We ran r2SCAN on orthorhombic WInO4 (space group No. 65) (remark: without LO-TO splitting) and found that its highest phonon wavenumber at q = 0 (without LO–TO splitting) is 817 cm^-1.
When BaSc2Y (space group P4/mmm) is calculated with PBEsol (remark: without LO-TO splitting), the highest phonon wavenumber at q = 0 (without LO–TO splitting) is 171 cm^-1.
When HfTiSnO6 (space group P312) is calculated with PBEsol (remark: without LO-TO splitting), the highest phonon wavenumber at q = 0 (without LO–TO splitting) is 709 cm^-1.
We ran PBEsol on rhombohedral Hf3ZrN3 (space group No. 160) (remark: without LO-TO splitting) and found that its highest phonon wavenumber at q = 0 (without LO–TO splitting) is 571 cm^-1.
We ran PET-MAD-S 1.6+D3(BJ) (machine-learned potential) on 2H-CrS2 (remark: without LO-TO splitting) and found that its highest phonon wavenumber at q = 0 (without LO–TO splitting) is 507 cm^-1.
We ran PBEsol on CuAl4 (space group R-3m) (remark: without LO-TO splitting) and found that its highest phonon wavenumber at q = 0 (without LO–TO splitting) is 308 cm^-1.
When cubic V6IrAu (space group No. 200) is calculated with MACE-MPA-0 (machine-learned potential) (remark: without LO-TO splitting), the highest phonon wavenumber at q = 0 (without LO–TO splitting) is 220 cm^-1.
When orthorhombic MgHg2Pb2S5 (space group No. 44) is calculated with PET-OMAD-S (machine-learned potential) (remark: without LO-TO splitting), the highest phonon wavenumber at q = 0 (without LO–TO splitting) is 343 cm^-1.
We ran r2SCAN on rhombohedral CdTlP3O6 (space group No. 146) (remark: without LO-TO splitting) and found that its highest phonon wavenumber at q = 0 (without LO–TO splitting) is 1086 cm^-1.
We ran HSE06 on HfRhNiCu (space group Pmmm) (-1.6% biaxial strain in the (001) plane) (remark: without LO-TO splitting) and found that its highest phonon wavenumber at q = 0 (without LO–TO splitting) is 237 cm^-1.
When CuSi (space group Immm) is calculated with MACE-MPA-0 (machine-learned potential) (remark: without LO-TO splitting), the highest phonon wavenumber at q = 0 (without LO–TO splitting) is 391 cm^-1.
When tetragonal RbP3 (space group No. 140) is calculated with r2SCAN (remark: without LO-TO splitting), the highest phonon wavenumber at q = 0 (without LO–TO splitting) is 822 cm^-1.
We ran r2SCAN on tetragonal MgGa2SnN4 (space group No. 121) (remark: without LO-TO splitting) and found that its highest phonon wavenumber at q = 0 (without LO–TO splitting) is 666 cm^-1.
We ran PBEsol on hexagonal TiB2 (-1.2% (10-10) biaxial strain) (remark: without LO-TO splitting) and found that its highest phonon wavenumber at q = 0 (without LO–TO splitting) is 930 cm^-1.
We ran HSE06 on Cu2GaBS4 (space group I-4) (+4.5% uniaxial strain along [100], other dimensions held) (remark: without LO-TO splitting) and found that its highest phonon wavenumber at q = 0 (without LO–TO splitting) is 613 cm^-1.
When orthorhombic ordered In0.6Ga0.4As (space group No. 44) is calculated with r2SCAN (remark: without LO-TO splitting), the highest phonon wavenumber at q = 0 (without LO–TO splitting) is 252 cm^-1. Experimentally, In0.6Ga0.4As (alloy, F-43m) has a highest zone-centre phonon of 255 cm⁻¹ (far-infrared reflectivity).
When SbAlB2P4 (space group Pm) (on the lattice of GaAlB2P4) is calculated with PBEsol (remark: without LO-TO splitting), the highest phonon wavenumber at q = 0 (without LO–TO splitting) is 713 cm^-1.
When rhombohedral CaAgSeCl (space group No. 166) is calculated with MACE-MPA-0+D3(BJ) (machine-learned potential) (remark: without LO-TO splitting), the highest phonon wavenumber at q = 0 (without LO–TO splitting) is 259 cm^-1.
We ran r2SCAN on AlSnO3 (space group P-31m) (on the lattice of AlGeO3) (remark: without LO-TO splitting) and found that its highest phonon wavenumber at q = 0 (without LO–TO splitting) is 878 cm^-1.
We ran PET-OMat-S (machine-learned potential) on tetragonal RuCu (space group No. 99) (remark: without LO-TO splitting) and found that its highest phonon wavenumber at q = 0 (without LO–TO splitting) is 261 cm^-1.
When trigonal EuInAlGe2 (space group No. 156) is calculated with PBEsol (remark: without LO-TO splitting), the highest phonon wavenumber at q = 0 (without LO–TO splitting) is 261 cm^-1.
When monoclinic Sc4TiVCo6 (space group No. 12) is calculated with PET-OMat-S (machine-learned potential) (remark: without LO-TO splitting), the highest phonon wavenumber at q = 0 (without LO–TO splitting) is 300 cm^-1.
We ran SevenNet-l3i5 (machine-learned potential) on CaCd7O8 (space group P3m1) (remark: without LO-TO splitting) and found that its highest phonon wavenumber at q = 0 (without LO–TO splitting) is 438 cm^-1.
When rhombohedral KNaPb2Br6 (space group No. 146) (+2.4% axial strain along [1-100] at fixed cross-section) is calculated with PBEsol (remark: without LO-TO splitting), the highest phonon wavenumber at q = 0 (without LO–TO splitting) is 142 cm^-1.